crystal  symmetry  case  theory  remark  result  observed
Pd4Ni5  I4/m  -  DFT-PBEsol  -  calculated electronic band gap 0.00 eV  -
CuGeO3  P21/c  -1.5% biaxial strain in the (001) plane  PET-OMAD-S (machine-learned potential)  -  volume per atom 10.1 Å3/atom  unstrained CuGeO3 (Pmma): volume = 11.98 Å³/atom (diffraction)
NaCuBi2O2S2  P-4m2  -  HSE06+D3(BJ)  -  calculated lowest direct bandgap 1.879 eV; orientationally averaged effective hole mass (harmonic average) 0.758 m₀; median optical transition energy 5.730 eV  -
As4 Bi1 La5  I4/mmm  -1% strain applied along the [110] axis  DFT-PBEsol  -  volume per atom 29.6 Å3/atom  -
Al2 Se2 Te1  P1  -  DFT-PBEsol  -  volume per atom 26.9 Å3/atom  -
Y4Co3Zn  Pmm2  +1% biaxial strain in the (010) plane  DFT-r2SCAN  doubtful: it relaxed to a cell whose proportions differ from the given one's by over 8%  electronic DOS in a window of about ±0.2 eV centered on the Fermi energy 0.690 states/eV per atom; near-E_F spin polarization -25.06 %; maximum local spin moment 1.602 μ_B; energy difference ΔE with respect to the unstrained lattice 1.314 meV/atom; mean biaxial stress (tension positive) 0.927 GPa  -
Ba1 Fe1 La1 O6 Sn1  Pc  spin-paired calculation  DFT-r2SCAN  -  lattice constant a 5.642 Å; lattice constant b 5.632 Å; unit cell dimension c 9.715 Å; ρ 7.202 g/cm^3; average nearest-neighbor distance ⟨d_NN⟩ 2.087 Å  -
Br2 Cl2 In2 Pb1  C2/m  biaxially strained by -2.4% in the (001) plane  r2SCAN+rVV10  -  lattice constant a 15.01 Å; lattice constant b 4.180 Å; unit cell dimension c 7.954 Å; ρ 4.837 g/cm^3; average nearest-neighbor distance ⟨d_NN⟩ 2.974 Å; minimum first-shell distance around Pb 2.888 Å  -
yttrium scandium aluminum nitride (YScAl4N6)  Pm  +2.4% [001] uniaxial strain, lateral dimensions fixed  HSEsol  -  calculated electronic band gap 2.42 eV  -
intermetallic Pd2CoSn  F-43m  -  DFT-HSE06  -  magnetic moment 0.47 Bohr magnetons per atom  -
intermetallic Sn4Pb  P-3m1  using the In4Pb cell parameters  MACE-MPA-0 (machine-learned potential)  -  polycrystalline shear modulus in the Voigt-Reuss-Hill approximation 6.26 GPa; polycrystalline Young's modulus (Hill) 17.91 GPa; elastic constant C11 52.38 GPa; elastic constant C12 39.37 GPa; elastic constant C13 34.34 GPa; elastic constant C33 64.18 GPa  -
lanthanum iridium germanide (La4Ir3Ge)  Pmm2  at 4.5 GPa  DFT-r2SCAN  -  volume per atom 23.6 Å3/atom  -